Computed values

Y3AlO6 (space group Cm)
functional: DFT-PBEsol
volume: 13.9 Å³ per atom

ordered SrHf$_{0.5}$Ti$_{0.5}$O$_3$ (space group I4/m, no. 87)
functional: DFT-PBEsol
volume: 12.6 Å³ per atom

Ba$_2$TiSnO$_6$ (space group P4/mmm, no. 123)
functional: rigid-ion Morse (force field)
volume: 13.4 Å³ per atom

ZrSn$_3$O$_8$ (space group Fmm2, no. 42)
functional: SevenNet-l3i5 (machine-learned potential)
volume: 31.2 Å³ per atom

TiCrAlC (space group P-3m1)
functional: DFT-PBE
volume: 12.5 Å³ per atom

FeMoGe$_2$ (space group P2$_1$, no. 4)
functional: PET-OMat-S (machine-learned potential)
volume: 14.5 Å³ per atom

AlInGa6N8 (space group Cm)
functional: GFN1-xTB (tight binding)
volume: 13.3 Å³ per atom

LaYScAlO6 (space group I-4)
functional: DFT-PBEsol
volume: 11.5 Å³ per atom

VNiF (space group R3m, no. 160)
functional: DFT-PBE
volume: 11.7 Å³ per atom

BaPbHf$_2$O$_6$ (space group P4/mmm, no. 123)
functional: DFT-r2SCAN
volume: 14.2 Å³ per atom

cubic indium(III) phosphide (space group F$\bar{4}$3m, no. 216)
functional: DFT-r2SCAN
volume: 25.7 Å³ per atom
experiment: volume 25.41 Å³/atom (diffraction)

Al$_6$PAs$_5$ (space group Pm, no. 6)
functional: DFT-r2SCAN
volume: 22.4 Å³ per atom

Li$_2$FeNiO$_4$ (space group I$\bar{4}$m2, no. 119)
functional: DFT (LDA)
volume: 7.7 Å³ per atom

Zn$_6$SeS$_2$Te$_3$ (space group P31m, no. 157)
functional: Stillinger-Weber (force field)
volume: 24.7 Å³ per atom

InGa$_5$P$_3$Sb$_2$As (space group Pm, no. 6)
functional: PET-OMat-S (machine-learned potential)
volume: 25.1 Å³ per atom

yttrium monoaluminate (space group R$\bar{3}$c, no. 167)
functional: CHGNet 0.3.0 (machine-learned potential)
volume: 10.4 Å³ per atom
experiment: YAlO3 (P63/mmc): volume 12.34 Å³/atom (diffraction)